Cr₂AgS₄ in I4₁/amd, mercury at the silver position, 1 in 4 by rMS-RPBEl (remark: doubtful: it includes the strain energy of another functional's geometry) => substitution energy E_sub -0.37 eV
CdIn₄P₄Se in R3m, (112̄0) face, 4.2 Å film by PBEsol => valence band maximum below the vacuum level 5.42 eV
PdSbF₆ in Fm3̄m, (001) face, 8.3 Å film by r²SCAN => nearest-neighbor distance averaged over all atoms 1.957 Å, geometric slab thickness excluding atomic radii 8.204 Å, minimum atomic pair distance r_min 1.868 Å
CaOCl in C2/m by MACE-MPA-0+D3(BJ) (machine-learned potential) => lowest zone-center optical phonon frequency (negative if imaginary) 105.9 cm⁻¹
copper(I) tetracyanoborate (CuBC₄N₄) in P4̄3m, bismuth at the carbon position, 1 in 16 by HSE06 (remark: doubtful: the result may have an error that comes from the set-up or the analysis) => computed max. energy gap near EF 1.483 eV
SrNi2V2O8 in R-3, F substituting for O (4-fold site), 1 in 32 by r²SCAN => a-axis lattice constant 4.975 Å, unit cell dimension c 21.53 Å, ⟨dNN⟩ at the dopant site 1.815 Å, ΔV_atom/V_atom 0.136 %
BaAg6P2 in P4/mmm, neutral Ag vacancy (14-fold site), 36-atom cell, from the pure elements by HSE06 (remark: doubtful: it includes the strain energy of another functional's geometry) => formation energy 1.01 eV
Y3ScIn4, (110) film, about 10 Å thick, with Zn for the outermost In by LDA => workfunction 2.83 eV
ZrPtGa2 in Pnma, (001) surface, 19.7 Å film by HSE06 => computed E_gap 0.00 eV
Ga₂AlP₃ in P3m1, neutral gallium-on-phosphorus antisite (site 1 of 6), 36-atom cell, from the pure elements by LDA (remark: doubtful: it includes the strain energy of another functional's geometry) => formation energy 2.46 eV
Cr₃PdN in Pm3̄m, oxygen at the nitrogen position, 12.5% O by HSE06 (remark: not the ground state; doubtful) => electronic DOS in a window of about ±0.4 eV centered on the Fermi energy 0.644 states/eV per atom
CaPtP in P-3m1, neutral Ca vacancy, 54-atom cell, from the pure elements by r2SCAN+SOC (remark: doubtful: it includes the strain energy of another functional's geometry) => formation energy 4.58 eV
SnSb₃ in Pmm2, neutral missing antimony atom (next to 6 Sb), 32-atom cell by r²SCAN => electronic DOS in a window of about ±0.4 eV centered on the Fermi energy 0.444 states/eV per atom
ε-indium(II) selenide, strontium at the indium position (site 2 of 2), 1 in 16 by DD-r2SCANH => computed max. energy gap near EF 1.073 eV, computed occupied-unoccupied gap 1.073 eV, total spin moment per cell 1 Bohr magnetons, largest on-site spin moment 0.200 Bohr magnetons [experiment: undoped InSe (P-6m2): band gap = 1.31 eV (4 K, near-band-edge photoluminescence peak)]
YScAg₄ in Cmmm by PBEsol (remark: without LO-TO splitting) => maximum zone-center phonon frequency (no LO-TO splitting) 213 cm⁻¹
CaO2 in C2/c, (010) surface, 8.9 Å film by PBEsol => CBM depth below vacuum 1.34 eV